monoclinic YNbO<sub>4</sub> (yttrium niobate) (P2/c, no. 13)
functional: DFT-r2SCAN
remark: without LO-TO splitting
highest zone-center phonon: 805 cm-1
lab value: YNbO4 (M fergusonite (monoclinic), C2/c): highest zone-centre phonon = 832 cm⁻¹ (Raman-active modes only, Raman spectroscopy)

hexagonal RuIr<sub>3</sub> (P-6m2, no. 187)
functional: WC
density of states within about 0.2 eV of the Fermi level: 1.051 states/eV per atom
mean Fermi velocity: 5.000 10⁵ m/s

monoclinic CuF<sub>3</sub> (copper(III) fluoride) (C2/m, no. 12), under biaxial strain of -2.4% in the (001) plane, other dimensions fixed
functional: revM06
magnetic moment: 0.50 μB/atom

Li6YLuAs4 (C2/m), +3% biaxial strain in the (100) plane
functional: DFT-r2SCAN
computed band gap: 0.48 eV

C15 NbCr<sub>2</sub> (Fd-3m, no. 227), uniaxially strained by -1.6% along [001]
functional: AM05
volume: 13.4 Å³/atom
lab value: unstrained NbCr2 (Fd-3m): volume = 14.13 Å³/atom (diffraction)

orthorhombic GaAl<sub>3</sub>Sb<sub>3</sub>As (Pmm2, no. 25), (100) in-plane biaxial strain of +0.75%
functional: DFT-HSE06
computed smallest direct gap: 1.184 eV
energy relative to the unstrained cell: 1.226 meV/atom
mean in-plane stress, positive in tension: 0.943 GPa

hexagonal Ga<sub>2</sub>Sb (P6<sub>3</sub>/mmc, no. 194), uniaxially strained by +2.4% along [0001]
functional: DFT-HSE06
volume: 22.2 Å³/atom

rhombohedral Cu<sub>6</sub>SnWSeS<sub>7</sub> (R3m, no. 160)
functional: DFT-r2SCAN
electron effective mass: 0.19 m_e

HfPdGeSi (Pmn21), on the lattice of TiPdGeSi
functional: optPBE-vdW
computed band gap: 0.00 eV

tetragonal K<sub>2</sub>TaSCl<sub>5</sub> (I4mm, no. 107)
functional: PET-MAD-S 1.6+D3(BJ) (machine-learned potential)
volume: 26.1 Å³/atom

tetragonal Mo<sub>2</sub>Si (I4/mcm, no. 140), using the Ta<sub>2</sub>Si cell parameters
functional: SevenNet-l3i5 (machine-learned potential)
lowest optical phonon at the zone centre (negative if imaginary): 95.53 cm⁻¹

Na2MnSnI6 (R3)
functional: DFT-PBEsol
formation energy: -0.91 eV/atom

Rb2CuAgZn2Se4 (C2/m), -0.8% uniaxial strain along [100]
functional: DD-r²SCANH
computed band gap: 3.33 eV

hexagonal MgHf<sub>4</sub>InC<sub>2</sub> (P-6m2, no. 187)
functional: DFT-PBEsol
resistivity at 300 K: 20.2 μΩ cm

orthorhombic Ga<sub>2</sub>SeTe<sub>2</sub> (Imm2, no. 44), external pressure of 2 GPa
functional: DFT-r2SCAN
longest distance from Te to its first shell of neighbours: 2.647 Å
change in volume: -6.262 %

monoclinic Sr<sub>5</sub>ZnO<sub>6</sub> (C2/m, no. 12)
functional: PBEsol0
computed band gap: 4.82 eV

cubic CdBi<sub>3</sub>N (Pm-3m, no. 221)
functional: TM
formation energy: 0.44 eV/atom

monoclinic Ir<sub>5</sub>RhSi<sub>4</sub> (C2/m, no. 12), (001) in-plane biaxial strain of +1.2%
functional: DFT-r2SCAN
lowest optical phonon at the zone centre (negative if imaginary): 77.29 cm⁻¹

β-arsenic tritelluride, (0001) in-plane biaxial strain of -0.8%
functional: PET-OMAD-S+D3(BJ) (machine-learned potential)
lowest optical phonon at the zone centre (negative if imaginary): 69.20 cm⁻¹

cubic CrRu<sub>2</sub>Ga (Fm-3m, no. 225), using the CrMn<sub>2</sub>Ga cell parameters
functional: DFT-r2SCAN
remark: doubtful
mean distance to the nearest neighbour: 2.659 Å
mean distance from the Ru site to its 8 nearest neighbours: 2.659 Å

hexagonal KS (dipotassium disulfide) (P6<sub>3</sub>/mmc, no. 194)
functional: optPBE-vdW
formation energy: -1.12 eV/atom
lab value: K2S2 (P-62m): formation enthalpy = -432.2 kJ/mol (298 K)

tetragonal KCdI<sub>2</sub>Br (P4/mmm, no. 123)
functional: rSCAN
volume: 38.9 Å³/atom

Cd4SSe2Te (I-4)
functional: DFT-r2SCAN
remark: doubtful
static dielectric constant: 10.2

CsVF3 (Pm-3m)
functional: HISS
shear modulus (Hill average): 41.61 GPa
Young's modulus (Hill average): 104.9 GPa
largest spin moment on one atom: 2.503 μB
Poisson's ratio (Hill average): 0.261
longitudinal speed of sound in a polycrystal: 5.013 km/s
transverse speed of sound in a polycrystal: 2.852 km/s

tetragonal KZnAs (P4/nmm, no. 129)
functional: r²SCAN+rVV10
remark: doubtful: it includes the strain energy of another functional's geometry
formation energy: -0.56 eV/atom

triclinic CsRbHOCl (P1, no. 1), (001) in-plane biaxial strain of -0.75%
functional: HISS
computed band gap: 5.53 eV

tetragonal MgAu<sub>2</sub>Al (P4/mmm, no. 123)
functional: DFT (LDA)
computed band gap: 0.00 eV

tetragonal CaLaRh<sub>2</sub> (P4/mmm, no. 123)
functional: DFT (LDA)
volume: 20.2 Å³/atom

monoclinic Hf<sub>2</sub>ZrSnS<sub>8</sub> (C2/m, no. 12)
functional: r²SCAN+rVV10
highest zone-centre vibration of the computed cell: 337.1 cm⁻¹

elpasolite Cs2NaLuBr6 (Fm-3m)
functional: PET-MAD-S 1.6+D3(BJ) (machine-learned potential)
lowest optical phonon at the zone centre (negative if imaginary): -35.00 cm⁻¹

InGaB4N6 (Cm)
functional: HSEsol+SOC
computed band gap: 1.77 eV

rhombohedral perovskite LAO, shear strain of +0.75% between the [1-100] and [11-20] directions
functional: DFT-r2SCAN
remark: doubtful: the cell may not be fully relaxed
energy relative to the unstrained cell: 0.202 meV/atom
shear stress: 0.862 GPa